DFT results

A P substitutional on Se in NaSbSe2 (R-3m) (1 out of 32) was studied in r2SCAN meta-GGA, where its average nearest-neighbor distance at the 6-coordinate dopant site equals 2.852 Å.

The (10-10) face of molybdenum monocarbide (P63/mmc) (film 10.1 angstroms in thickness) was studied in rVV10, where its electronic DOS in a window of about ±0.2 eV centered on the Fermi energy equals 0.410 states/eV per atom.

Within DFT-LDA, the (11-20) face of ordered In0.5Ga0.5Sb (P3m1) (film 8.9 angstroms in thickness) is found to have a conduction band minimum below the vacuum level of 4.00 eV.

Within AM05, the (001) face of Au2Ti (I4/mmm) (film 8.5 angstroms in thickness) is found to have a magnetic moment per atom of 0.05 μB per atom.

Sc2InAlN4 (Pmmm) was studied in DFT (PBE), where its reciprocal of the direction-averaged inverse hole effective mass equals 0.332 m_e, its modulus of rigidity (Hill average) equals 134.4 GPa, its isotropic Young's modulus in the Voigt–Reuss–Hill (VRH) scheme equals 327.4 GPa and its Γ-point frequency of the computational cell's topmost phonon branch equals 637.3 1/cm.

The (100) surface of ZrSiS (P4/nmm) (12.4 Å film) was studied in r2SCAN meta-GGA, where its mean nearest-neighbour distance equals 2.571 Å, its film thickness measured between the outermost atomic centers equals 10.86 Å and its shortest interatomic distance equals 2.454 Å.

Within PBE+D3(BJ), the (100) face of rutile germania (film 4.4 angstroms in thickness) is found to have an E_surf of 1.10 J/m^2.

Within SCAN, In2SbBi (P21/m) is found to have a calculated VBM–CBM gap of 0.00 eV.

A neutral Te vacancy in PbSnSe2Te (R3m) (35-atom cell) was studied in rVV10, where its average outward displacement of the defect's nearest neighbors equals 0.259 Å and its maximum atomic displacement in the host lattice equals 0.260 Å.

Within MACE-MPA-0 (machine-learned potential), the (11-20) face of NiAs-type chromium monotelluride (film 6.1 angstroms in thickness) is found to have an E_surf of 0.54 J/m^2.

Within DFT (PBEsol), cubic Laves phase Pt2Na (remark: doubtful) is found to have an electronic DOS in a window of about ±0.4 eV centered on the Fermi energy of 0.422 states/eV per atom.

Experimentally, Bi2S3 (Pnma) has a smallest direct gap of 1.7 eV (electrodeposited film). Within PBE+D3(BJ), a nanosheet of bismuth(III) sulfide (R-3m) (1 ML) is found to have a calculated minimum direct band gap of 1.467 eV.

Within PBE+D3(BJ), a nanosheet of WNbSe3S (Cm) (2 monolayers) is found to have an electronic DOS in a window of about ±0.2 eV centered on the Fermi energy of 0.626 states/eV per atom.

The (100) face of Sn2CuAu (Pnnm) (film 10.5 angstroms in thickness) was studied in PBE+D3, where its vacuum work function equals 4.46 eV.

Neutral interstitial Li in ZrRbCsCl6 (F-43m) (36-atom cell, chemical potentials of the pure elements) was studied in PET-OMat-S (machine-learned potential), where its formation energy E_f equals -1.04 eV.

The (11-20) face of layered TiLiO2 (film 7.2 angstroms in thickness) was studied in DFT (PBEsol), where its mean nearest-neighbour distance equals 1.951 Å, its film thickness measured between the outermost atomic centers equals 5.696 Å and its shortest interatomic distance equals 1.889 Å.

MoSeTe (R3m) was studied in PET-OMAD-S+D3(BJ) (machine-learned potential), where its V/N equals 20.6 Å³/atom.

Within r2SCAN meta-GGA, CdZn2Mg4O7 (C2/m) is found to have a V/N of 10.0 Å³/atom.

Within DFT (PBEsol), B substituting for Si in Si2N2O (Cmc21) (1 in 12) (remark: doubtful) is found to have a M_tot per cell of 0.999 μB.

Within PET-MAD-S 1.6 (machine-learned potential), neutral antisite Ga on the Ti sublattice (site 1 of 2) in PbGaTi6 (P-6m2) (24-atom cell, chemical potentials of the pure elements) is found to have a formation energy E_f of -0.04 eV.

Within r2SCAN meta-GGA, the (110) face of AlCuCo (F-43m) (film 3.9 angstroms in thickness) (remark: doubtful: it includes the strain energy of another functional's geometry) is found to have an E_surf of 1.31 J/m^2.

Cu3TaSe2S2 (Cmm2) was studied in PET-OMAD-S+D3(BJ) (machine-learned potential), where its V/N equals 19.6 Å³/atom.

When Fe (Im-3m) is measured, the mean surface energy is 1.95 J/m². The (110) face of bcc iron (film 22.0 angstroms in thickness) was studied in DFT-LDA (remark: doubtful: it includes the strain energy of another functional's geometry), where its E_surf equals 3.08 J/m^2.

The (10-10) face of 2H-aluminium phosphide (film 6.7 angstroms in thickness) was studied in r2SCAN meta-GGA, where its ionization energy equals 6.01 eV.

Within SevenNet-0 (machine-learned potential), InBiF4 (P21) (remark: doubtful: it relaxed to a cell whose proportions differ from the given one's by over 8%) is found to have a V/N of 22.5 Å³/atom.

Within HSEsol, the (101) face of BiSc2O4Br (P4/mmm) (film 10.8 angstroms in thickness) is found to have a calculated minimum direct band gap of 3.820 eV.

The (110) face of NiRuSi2 (P4/mmm) (film 4.1 angstroms in thickness) was studied in DFT (PBEsol), where its electronic DOS in a window of about ±0.2 eV centered on the Fermi energy equals 0.426 states/eV per atom.

The (110) face of CuPtO2 (Pmna) (film 6.6 angstroms in thickness) was studied in r2SCAN meta-GGA, where its electronic DOS in a window of about ±0.2 eV centered on the Fermi energy equals 0.692 states/eV per atom.

A nanosheet of ZrSSe (P-3m1) (2 monolayers) was studied in rev-vdW-DF2, where its calculated minimum direct band gap equals 1.213 eV.

Within DFT-LDA, a Mo substitutional on Ta in VTaC2 (R-3m) (1 out of 7) is found to have an electronic DOS in a window of about ±0.4 eV centered on the Fermi energy of 0.416 states/eV per atom.

As measured, Al2O3 (C2/m) has a volume of 9.37 Å³/atom (diffraction). theta-aluminum oxide (C2/m) was studied in WC, where its V/N equals 9.5 Å³/atom.

N substituting for O in Sr2MgReO6 (Fm-3m) (1 in 24) was studied in r2SCAN meta-GGA (remark: doubtful), where its electronic DOS in a window of about ±0.4 eV centered on the Fermi energy equals 0.238 states/eV per atom and its DOS spin polarization near EF equals 84.85 %.